Hf3Ti2Se9Te (space group P3m1), at 4.5 GPa / r2SCAN+rVV10 / mean atomic volume 22.3 Å³ per atom
La1 P2 (space group Fm-3m) / DFT-HSE06 / mean atomic volume 26.1 Å³ per atom [expt.: La1 P2 (Cc): volume 22.77 Å³/atom (diffraction)]
Ag1 Cu1 (space group R-3m), uniaxial [0001] strain of -0.75% / DFT-r2SCAN / mean atomic volume 14.5 Å³ per atom
AgNi2AlTe4 (space group I-42m) / DFT-PBEsol / mean atomic volume 25.7 Å³ per atom